{"formula": "Zr3MoIr2", "sg": "Cmmm", "xc": "MS2", "electronic density of states near the Fermi level (within about 0.2 eV) [states/eV per atom]": 0.448}
{"formula": "Na2Li2TiO4", "sg": "C2/m", "xc": "GGA-PBEsol", "lowest zone-centre optic mode frequency (negative when imaginary) [1/cm]": -127.6, "mean clamped-ion dielectric constant": 3.746, "direction-averaged n(0)": 1.935}
{"formula": "Ba2SiO4", "sg": "Fddd", "xc": "HSE", "atomic volume [Å³/atom]": 17, "experiment": "Ba2SiO4 (Pnma): volume = 15.84 Å³/atom (diffraction)"}
{"formula": "NaYOsH6", "sg": "F-43m", "case": "pressurized to 12 GPa", "xc": "r²SCAN", "lowest zone-centre optic mode frequency (negative when imaginary) [1/cm]": 193.0, "mean clamped-ion dielectric constant": 5.075, "direction-averaged n(0)": 2.253, "signed birefringence (nε − nω)": 0.000}
{"formula": "Na2YScSe4", "sg": "P2/m", "xc": "HSE", "computed Eg [eV]": 2.4}
{"formula": "Cu2Br3Cl", "sg": "Pm", "xc": "BEEF-vdW", "remark": "doubtful: it relaxed to a cell whose proportions differ from the given one's by over 8%", "E_f [eV per atom]": -0.5}
{"formula": "CsLiCdTe2", "sg": "I-4m2", "xc": "PET-OMat-S (machine-learned potential)", "atomic volume [Å³/atom]": 35}
{"formula": "V2Au", "sg": "P-1", "xc": "r²SCAN", "a [Å]": 3.170, "lattice parameter b [Å]": 4.944, "length of lattice vector c [Å]": 6.196, "ρ [g/cc]": 11.32, "average nearest-neighbor distance [Å]": 2.553, "average distance from V to its 10 nearest neighbors [Å]": 2.663}
{"formula": "Ga3AlAs2Bi2", "sg": "Cmm2", "xc": "r²SCAN", "computed Eg [eV]": 0.0}
{"formula": "BeCdSnSiP4", "sg": "I-4", "xc": "r²SCAN", "remark": "without LO-TO splitting", "ω_max(Γ) [1/cm]": 506}
{"formula": "SiC", "sg": "P42/mnm", "case": "biaxially strained by +0.8% in the (001) plane", "xc": "SCAN", "atomic volume [Å³/atom]": 11, "experiment": "unstrained SiC (24-layer polytype, R3m): volume = 10.37 Å³/atom (diffraction)"}
{"formula": "ordered Sc0.5Ga0.5N", "sg": "P2/m", "xc": "PET-MAD-S 1.6 (machine-learned potential)", "E_f [eV per atom]": -1.2}
{"formula": "BaIn2TeSe3", "sg": "C2", "case": "biaxially strained by -1% in the (100) plane", "xc": "GGA-PBEsol", "lowest zone-centre optic mode frequency (negative when imaginary) [1/cm]": 28.96, "mean clamped-ion dielectric constant": 7.600, "direction-averaged n(0)": 2.757}
{"formula": "V2GaC MAX phase", "case": "biaxially strained by -1.5% in the (0001) plane", "xc": "MS-PBEl", "atomic volume [Å³/atom]": 12}
{"formula": "PdNiSb", "sg": "F-43m", "xc": "MACE-MPA-0 (machine-learned potential)", "atomic volume [Å³/atom]": 18}
{"formula": "kesterite-type Cu2ZnSnSe4", "case": "+1.5% [110]/[001] shear strain", "xc": "HSE", "computed Eg [eV]": 0.9, "experiment": "unstrained Cu2ZnSnSe4 (tetragonal (kesterite or stannite), I-4): band gap = 0.93 eV (300 K, spectroscopic ellipsometry)"}
{"formula": "SrKTlO2", "sg": "C2/m", "xc": "r²SCAN+D3(BJ)", "vL (polycrystal) [km/s]": 3.476, "transverse sound velocity vt of the polycrystalline aggregate [km/s]": 1.985, "Debye temperature (elastic) [K]": 239.8}
{"formula": "WCuAl2", "sg": "I4/mmm", "xc": "HSE", "lowest zone-centre optic mode frequency (negative when imaginary) [1/cm]": 85.08}
{"formula": "Hf2MoAg", "sg": "Fm-3m", "xc": "v2-sregTM", "electronic density of states near the Fermi level (within about 0.2 eV) [states/eV per atom]": 0.711, "average vF [10⁵ m/s]": 4.334}
{"formula": "TiRhCu", "sg": "C2/c", "case": "biaxially strained by +3% in the (010) plane", "xc": "r²SCAN+D3(BJ)-ATM", "atomic volume [Å³/atom]": 14}
{"formula": "TaNbGe", "sg": "Fmmm", "case": "+2% axial strain in the [001] direction", "xc": "HSE", "remark": "without LO-TO splitting", "ω_max(Γ) [1/cm]": 307}
{"formula": "KGaSnS4", "sg": "I-4", "case": "biaxially strained by +1.5% in the (001) plane", "xc": "r²SCAN+D3(BJ)", "computed Eg [eV]": 2.9, "experiment": "unstrained KGaSnS4 (cubic, Pa-3): band gap = 2.1 eV"}
{"formula": "LaGa3Al4", "sg": "P4/mmm", "xc": "GGA-PBEsol", "electronic density of states near the Fermi level (within about 0.2 eV) [states/eV per atom]": 0.415}
{"formula": "Au3Cu5", "sg": "Cmmm", "case": "pressurized to 6 GPa", "xc": "EAM (force field)", "atomic volume [Å³/atom]": 13}
{"formula": "beta-MoB", "case": "biaxially strained by +0.8% in the (001) plane", "xc": "HSE", "computed Eg [eV]": 0.0, "experiment": "unstrained MoB (β, Cmcm): band gap = 0 eV (metallic, no gap)"}
{"formula": "Pd3Cu2Ge", "sg": "Cmmm", "case": "-1% axial strain in the [010] direction", "xc": "HSE", "atomic volume [Å³/atom]": 14}
{"formula": "Cu3AsSe4", "sg": "P-43m", "case": "pressurized to 1 GPa", "xc": "HSE", "electronic density of states near the Fermi level (within about 0.2 eV) [states/eV per atom]": 0.145}
{"formula": "Nb2Si3C5", "sg": "R3m", "xc": "r²SCAN", "E_f [eV per atom]": -0.1}
{"formula": "GeMo2SiSb2", "sg": "P-4m2", "xc": "GGA-PBEsol", "electronic density of states near the Fermi level (within about 0.2 eV) [states/eV per atom]": 0.764, "C11 [GPa]": 166.8, "C12 [GPa]": 170.4, "C13 [GPa]": 114.8, "C33 [GPa]": 201.2, "C44 [GPa]": 92.53}
{"formula": "MnGeF6", "sg": "P-1", "xc": "HSE", "net magnetization [μ_B/atom]": 0.0}
{"formula": "TaMo3", "sg": "Immm", "xc": "GGA-PBEsol", "atomic volume [Å³/atom]": 16}
{"formula": "BeCuAlSe3", "sg": "Cm", "xc": "r²SCAN", "⟨dNN⟩ (Al site, 4-fold coordination) [Å]": 2.400}